Computed values

## In4TeSeS2 [Pm]
r2SCAN+D3(BJ) results
formation energy from the elements: -0.63 eV atom⁻¹

## Pt3Au [Pm-3m]
GGA-PBE results
formation energy from the elements: 0.06 eV atom⁻¹

## CuNiAl [I4mm], (100) surface, 7.4 Å film
GGA-PBE results
specific surface energy: 1.84 J m-2

## In2GaSb3 (010) surface [Imm2], d_slab = 13.5 Å
r²SCAN results
specific surface energy: 0.48 J m-2

## CsRbO2 (100) surface [Imm2], d_slab = 10.5 Å
TPSS results
ionization energy: 1.93 eV

## t-BaSnF4, two-dimensional crystal, 1L
HSE06@PBE results
ionization energy: 6.37 eV

## WMo2C3 [P-6m2], neutral vacancy on the Mo sublattice, periodic cell with 24 atoms
LDA results
DOS within ~0.4 eV of EF: 0.286 states/eV per atom

## wurtzite ZnSe [P6_3mc]
GGA-PBEsol results
V/N: 22.3 Å^3/atom
experiment: volume = 22.39 Å³/atom (diffraction)

## Hf4Se3STe4, sheet
GGA-PBEsol results
remark: doubtful
electron work function: 4.77 eV

## Mo2TaNbO8 [Cmm2]
GGA-PBE results
V/N: 11.6 Å^3/atom

## baddeleyite-type TaNO (001) surface, d_slab = 10.1 Å
LDA results
CBM depth below vacuum: 5.49 eV

## AlCl3, Ge substitutional on Al in a sheet, 25% Ge doping
LAK results
CBM depth below vacuum: 5.80 eV